Computed values

Compound, Symmetry, System, Method, Remark, Result, experiment
Co3Mn, "P63/mmc, #194", -, GGA-PBEsol, "doubtful: the run may have ended in a false, metastable or unconverged electronic or spin state", DOS near E_F (about ±0.2 eV) 1.622 states/eV per atom; near-E_F spin polarization 45.02 %; largest on-site spin moment 0.574 μ_B; ΔE relative to Pmmm 1.54 meV atom⁻¹, "Co0.75Mn0.25 (alloy, Fm-3m): ordered moment 0.6 μB (for Co, average moment)"
Co6Ge2Si, "P-6, #174", -, GGA-PBEsol, -, DOS near E_F (about ±0.2 eV) 1.332 states/eV per atom; near-E_F spin polarization -64.68 %; largest on-site spin moment 0.999 μ_B, -
GeGaSbTe4, "I-4m2, #119", -, LDA, doubtful, DOS near E_F (about ±0.2 eV) 0.376 states/eV per atom, -
Sr2HfRuO6, C2/m, -, LAK, -, DOS near E_F (about ±0.2 eV) 0.282 states/eV per atom; near-E_F spin polarization -100 %; largest on-site spin moment 1.442 μ_B, -
NiAs-type iron selenide, -, -, GGA-PBE, -, DOS near E_F (about ±0.2 eV) 1.095 states/eV per atom; avg. Fermi velocity v_F 2.803 10⁵ m/s; near-E_F spin polarization -42.68 %; largest on-site spin moment 2.369 μ_B, -
Li2AuCuCd4, R3m, on the lattice of Li2AuAgCd4, GGA-PBEsol, -, DOS near E_F (about ±0.2 eV) 0.288 states/eV per atom, -
Al4CuRh, "Cmmm, #65", at 5 gigapascals, GGA-PBE, -, DOS near E_F (about ±0.2 eV) 0.399 states/eV per atom, -
LiAg, P3m1, +2% uniaxial strain along [11-20], WC, -, DOS near E_F (about ±0.2 eV) 0.326 states/eV per atom; avg. Fermi velocity v_F 9.695 10⁵ m/s; longitudinal stress in uniaxial tension (+) or compression (−) 0.234 GPa, -
Al4Ni3Pt, "Cmmm, #65", -, GGA-PBEsol, -, DOS near E_F (about ±0.2 eV) 0.398 states/eV per atom, -
CeLaH6, "R-3m, #166", -, GGA-PBE, -, DOS near E_F (about ±0.2 eV) 0.875 states/eV per atom; near-E_F spin polarization 99.13 %; largest on-site spin moment 0.937 μ_B, -
TaVO4, "Cmmm, #65", -, AM05, -, DOS near E_F (about ±0.2 eV) 0.580 states/eV per atom; near-E_F spin polarization 89.37 %; largest on-site spin moment 1.540 μ_B, -
manganese (Mn), "Im-3m, #229", at 6 gigapascals, GGA-PBE, -, DOS near E_F (about ±0.2 eV) 1.996 states/eV per atom; avg. Fermi velocity v_F 2.766 10⁵ m/s; near-E_F spin polarization 46.13 %; largest on-site spin moment 0.745 μ_B, Mn (I-43m) at ambient pressure: ordered moment 0.6 μB (for Mn)
Ti2ZrNbSi4, "Pmmm, #47", -, WC, -, DOS near E_F (about ±0.2 eV) 0.550 states/eV per atom, -
TaNb3N4, "Pm-3m, #221", using the Nb3VN4 cell parameters, WC, doubtful, DOS near E_F (about ±0.2 eV) 0.398 states/eV per atom, -
OsTiP, "P-62m, #189", "-3% biaxial strain parallel to (10-10), zero out-of-plane strain", rSCAN, "doubtful: the average over energy may be far from the value at the Fermi level itself, and can even change the other way", DOS near E_F (about ±0.2 eV) 0.640 states/eV per atom, -
PtTaS4, "P2/m, #10", at 2 gigapascals, r2SCAN+D3(BJ), -, DOS near E_F (about ±0.2 eV) 0.551 states/eV per atom, -
HfZrNbN3, Imm2, -1% uniaxial strain along [100], LDA, -, DOS near E_F (about ±0.2 eV) 0.324 states/eV per atom, -
1T-iridium ditelluride, -, -, optB88-vdW, -, DOS near E_F (about ±0.2 eV) 0.693 states/eV per atom; avg. Fermi velocity v_F 4.732 10⁵ m/s, -
VTaK2S6, "P4/mmm, #123", -, GGA-PBE, doubtful, DOS near E_F (about ±0.2 eV) 0.549 states/eV per atom, -
Pd3Pt3GeSi2, "Amm2, #38", "+2.4% biaxial strain parallel to (001), zero out-of-plane strain", rSCAN, -, "DOS near E_F (about ±0.2 eV) 0.214 states/eV per atom; E(ε) − E(0) 18.68 meV atom⁻¹; average in-plane normal stress (+ tensile, − compressive) 7.767 GPa", -
MnCoSr2O5, "P4/mmm, #123", uniaxial strain ε = +2.4% along [001], GGA-PBE, -, DOS near E_F (about ±0.2 eV) 0.663 states/eV per atom; near-E_F spin polarization -77.49 %; largest on-site spin moment 2.973 μ_B; E(ε) − E(0) 4.174 meV atom⁻¹; longitudinal stress in uniaxial tension (+) or compression (−) 4.418 GPa, -
PbGe7, "Pmm2, #25", "+4.5% shear, axes [100] and [010]", GGA-PBE, -, DOS near E_F (about ±0.2 eV) 0.070 states/eV per atom, -
nickel antimonide (NiSb), "P63/mmc, #194", using the PdSb cell parameters, PW91, -, DOS near E_F (about ±0.2 eV) 0.645 states/eV per atom; avg. Fermi velocity v_F 5.534 10⁵ m/s; largest on-site spin moment 0.000 μ_B, -
WReSe4, -, sheet, PBEsol+SOC, -, DOS near E_F (about ±0.2 eV) 0.342 states/eV per atom, -